DFT results

PbHg3Se3Te in Pmm2; HSE06; volume: 33.5 Å³/atom
C22H12N2O2S in P-1, pressurized to 3 GPa; PET-OMat-S+D3(BJ) (machine-learned potential); volume: 8.5 Å³/atom [measured: C22H12N2O2S (P-1) at ambient pressure: volume 10.21 Å³/atom (173 K, diffraction)]
Ti3Sn in Pm-3m, +2.4% biaxial strain in the (110) plane; PET-OMat-S (machine-learned potential); volume: 18.5 Å³/atom
Na2PtS2 in Immm, +0.8% strain applied along the [010] axis; PET-OMAD-S+D3(BJ) (machine-learned potential); volume: 18.5 Å³/atom
lithium hexafluoromolybdate(IV) in P312; WC; volume: 11.2 Å³/atom [measured: Li2MoF6 (P42/mnm): volume 11.21 Å³/atom (diffraction)]
ZrNbVN3 in Imm2, under biaxial strain of -1.6% in the (001) plane; PBEsol; volume: 10.2 Å³/atom
Rb2CaMgSb2 in P-4m2; HSE06; volume: 37.5 Å³/atom
ordered PbS0.25Te0.75 in R-3m, R3m chemical order, 12% hetero-pairs; PBEsol; volume: 31.3 Å³/atom
NbTiSe4 in Cmmm; GFN1-xTB (tight binding); volume: 21.3 Å³/atom
Bi4SeSTe4 in Pm; PET-OMAD-S+D3(BJ) (machine-learned potential); volume: 29.5 Å³/atom
ZrPtSSe3 in Pm; BEEF-vdW; volume: 24.9 Å³/atom
La2Ni4CuSi3 in P-4m2, -0.5% biaxial strain in the (110) plane; SevenNet-0 (machine-learned potential); volume: 16.1 Å³/atom